## ScOBr (Pmmn), 2D sheet, 1 monolayer
HSEsol results
calculated minimum direct band gap: 4.916 eV
orientationally averaged effective hole mass (harmonic average): 1.028 mₑ

## RbO4Br (Pnma), (100) face, film 4.7 angstroms in thickness
N12-SX results
calculated minimum direct band gap: 6.235 eV

## Al4GaAs4Sb (I-4m2)
r2SCAN+rVV10 results
calculated minimum direct band gap: 1.260 eV

## TaRuCoZn (F-43m)
HSE06 hybrid DFT results
remark: doubtful
calculated minimum direct band gap: 0.243 eV

## Cd3Mg2STe4 (Cm), (010) face, film 9.0 angstroms in thickness
r2SCAN meta-GGA results
calculated minimum direct band gap: 2.334 eV

## TcKO3 (P2_1/m), (001) face, film 19.6 angstroms in thickness
HSE06 hybrid DFT results
calculated minimum direct band gap: 2.521 eV

## ordered PbS0.5Te0.5 (R3m), (11-20) face, film 8.5 angstroms in thickness
MS0 results
calculated minimum direct band gap: 1.533 eV

## Cs2HgClBr3 (Immm)
HISS+SOC results
calculated minimum direct band gap: 3.646 eV

## Cu2SiSe3 (Cc), (010) surface, 5.8 Å film
HSE06 hybrid DFT results
calculated minimum direct band gap: 0.950 eV

## GaScMg (F-43m)
HSE06 hybrid DFT results
calculated minimum direct band gap: 0.584 eV

## Cd2MgS2Se (Imm2), (100) face, film 8.3 angstroms in thickness
HISS results
calculated minimum direct band gap: 3.401 eV

## CaHOF (Pmn21), (010) surface, 11.1 Å film
HSE06 hybrid DFT results
calculated minimum direct band gap: 6.637 eV

## Pb3SnSe2Te2 (Cm), (010) surface, 4.4 Å film
HSE06 hybrid DFT results
calculated minimum direct band gap: 1.803 eV

## zircon VScO4, (110) face, film 7.2 angstroms in thickness
GW (G0W0@PBE) results
calculated minimum direct band gap: 5.250 eV
experiment: bulk VScO4 (I41/amd): optical gap 3.49 eV (77 K, lowest band of the luminescence excitation spectrum)

## Ga2InAsSb2 (Imm2), (100) face, film 8.6 angstroms in thickness
HSE06 hybrid DFT results
calculated minimum direct band gap: 1.466 eV

## CuAgF6 (R-3), (10-10) face, film 4.5 angstroms in thickness
r2SCAN meta-GGA results
calculated minimum direct band gap: 0.914 eV